First-principles data

Calculations on F5 In1 Nb1 (Imma, no. 74) with DFT (PBEsol) yield a calculated VBM–CBM gap of 0.00 eV.
With TASK, we obtain for SnF4 (C2/c) a calculated VBM–CBM gap of 4.60 eV.
With MACE-MPA-0 (machine-learned potential), we obtain for PuSb (Fm-3m) an isotropic aggregate V_P of 2.857 km s⁻¹, a polycrystalline transverse sound velocity of 1.572 km s⁻¹ and an elastic-constant Debye temperature T_D of 166.0 K.
With r2SCAN meta-GGA, we obtain for Rh5 Ta3 (Cmmm, no. 65) (+2.4% biaxial strain in the (010) plane, other dimensions held) a calculated VBM–CBM gap of 0.00 eV.
With PBEsol+DMFT, we obtain for Co4 Rh1 (I4/m, no. 87) a largest persistent d-electron local moment in the paramagnet of 0.708 μ_B, a largest equal-time local magnetic moment of any d shell of 1.623 μ_B and a quasiparticle mass enhancement factor m*/m_b of 2.083.
With DFT (PBEsol), we obtain for As1 Ca1 (P-62m, no. 189) a formation energy per atom of -1.09 eV atom⁻¹.
Calculations on anticotunnite Li2O (-3% biaxial strain in the (100) plane) with rigid-ion Morse (force field) yield an elastic strain energy of 10.59 meV/atom and a mean in-plane stress σ_∥ (positive = tensile) of -7.822 GPa.
Calculations on Co4Pt5Cu (P4/mmm) with EAM (force field) yield a bulk modulus B_0 of 227 GPa.
Calculations on Al2 Nb3 (P4/mbm, no. 127) (at 20 GPa) with HSE06 hybrid DFT yield a calculated VBM–CBM gap of 0.00 eV.
Calculations on Ga1 O4 Os1 (P2_1/c, no. 14) with r2SCAN meta-GGA yield a formation energy per atom of -1.45 eV atom⁻¹.
With TM, we obtain for cubic perovskite BaNpO3 (remark: doubtful) a density of electronic states g(E) within roughly 0.2 eV on either side of the Fermi level of 0.913 states/eV per atom and a near-E_F spin polarization of 100 %.
Calculations on Cr1 P1 V1 (P-31m, no. 162) with PBEsol+DMFT yield a largest persistent d-electron local moment in the paramagnet of 0.214 μ_B, a largest equal-time local magnetic moment of any d shell of 1.995 μ_B and a quasiparticle mass enhancement factor m*/m_b of 1.300.
Calculations on C8H16N2O8S2 (P-1, no. 2) (at 4 GPa) with SevenNet-0+D3(BJ) (machine-learned potential) (remark: doubtful: it relaxed to a cell whose proportions differ from the given one's by over 8%) yield a cell volume per atom of 7.7 A^3/atom. In experiments on C8H16N2O8S2 (P-1) at ambient pressure, the volume is 9.32 Å³/atom (295 K, diffraction).
With DFT (PBEsol), we obtain for Hg1 K2 Se4 Ti1 (I-42m, no. 121) a calculated VBM–CBM gap of 1.54 eV.
Calculations on ordered Ba0.5Sr0.5Cd2O3 (C2/m, no. 12) with DFT (PBEsol) yield a CBM effective mass of 0.22 m₀.
Calculations on Ce3 La3 Mg1 Sn1 (P-4m2, no. 115) (+1% biaxial strain in the (110) plane) with DFT (PBEsol) yield a density of electronic states g(E) within roughly 0.2 eV on either side of the Fermi level of 2.885 states/eV per atom, a near-E_F spin polarization of 40.46 %, a max. atomic spin moment m_s of 0.820 μ_B, an elastic strain energy of 1.448 meV/atom and a mean in-plane stress σ_∥ (positive = tensile) of 0.856 GPa.
With SevenNet-l3i5 (machine-learned potential), we obtain for Ag1 Cu4 Ta1 (F-43m, no. 216) a formation energy per atom of 0.07 eV atom⁻¹.
With r2SCAN meta-GGA, we obtain for Au5 Ta1 (P4/mmm, no. 123) (+1.5% uniaxial strain along [100], other dimensions held) an average nearest-neighbor distance of 2.889 Å, a shortest Au–neighbor distance in the first coordination shell of 2.861 Å and a longest Au bond length in the first coordination shell of 2.993 Å.
Calculations on NaCl-type YC with HSE06 hybrid DFT yield a density of electronic states g(E) within roughly 0.2 eV on either side of the Fermi level of 0.672 states/eV per atom, an average electron speed at the Fermi level of 6.578 10⁵ m/s and an energy per atom referenced to the Cmcm structure of 116.1 meV/atom.
With OFR2, we obtain for Bi1 N6 Nb2 (C2/m, no. 12) (on the lattice of Nb2BiO6) a density of electronic states g(E) within roughly 0.2 eV on either side of the Fermi level of 0.984 states/eV per atom.
With DFT-LDA, we obtain for Mn3 Si4 (I4/mmm, no. 139) (spins ferromagnetic) (remark: doubtful: it includes the strain energy of another functional's geometry) a formation energy per atom of -0.49 eV atom⁻¹.
Calculations on Re4 Ta1 Ti1 (F-43m, no. 216) with DFT (PBEsol) yield a cell volume per atom of 16.0 A^3/atom.
With DFT (PBEsol), we obtain for Ni2 Pt5 (I4/mmm, no. 139) a magnetization M of 0.22 μB/atom.
With r2SCAN meta-GGA, we obtain for Ir1 O8 Ti2 W1 (Cmm2, no. 35) (at 20 GPa) a longest Ti bond length in the first coordination shell of 2.007 Å and a change in cell volume of -6.533 %.